Simulation summary

Compound  Symmetry  Case  Functional  Remark  Result  experiment
GeBiGa3Te7  P3m1  +0.75% biaxial strain in the (0001) plane  r2SCAN meta-GGA  -  computed energy band gap 0.0 eV  -
Ba2ZrTiO6  P4/mmm  at 8 GPa  rev-vdW-DF2  doubtful  average electron effective mass 0.66 m_e  -
Sn2PtS4Se2  -  atomically thin sheet, -0.8% biaxial strain in its plane  HSE06@PBE  -  computed Eg (direct) 2.360 eV  -
PdTe2  P-3m1  at 1.5 GPa  rVV10  -  mean atomic volume 26 Å3/atom  PdTe2 (P-3m1) at ambient pressure: volume = 23.90 Å³/atom (113 K, diffraction)
Zn3HgS4 (zinc mercury sulfide)  P3m1  -  DFT (PBE)  doubtful: it includes the strain energy of another functional's geometry  ΔHf -0.6 eV per atom  -
PTeAsSe2  -  sheet, +3% uniaxial strain in its plane, at right angles to a shortest lattice vector  DFT (PBE)  -  strain energy Es 1.450 meV per atom; uniaxial stress as force per unit width (positive for tension) 0.429 N/m  -
WSeTe  -  sheet  DFT (PBEsol)  doubtful  E_vac − E_VBM 5.3 eV  -
GaSc5N6 (gallium scandium nitride)  P-6m2  -  DFT (PBEsol)  -  hole effective mass (harmonic mean over directions) 0.311 m_e  -
AgCd2FeTe4  Cm  -  DFT (PBE)  -  net spin moment 0.5 μB per atom  -
Ru-Pt-Ni-Al compound Ru4Pt2NiAl7  P4mm  -0.8% uniaxial strain along [110]  WC  -  average DOS within approximately ±0.4 eV of the Fermi level 0.447 states/eV per atom  -
Ni-Ag-Cu-Sn compound Ni4AgCuSn2  R-3m  -  DFT (PBE)  -  mean atomic volume 14 Å3/atom  -
ZrGe  Cmcm  -  PET-OMat-S (machine-learned potential)  -  mean atomic volume 22 Å3/atom  -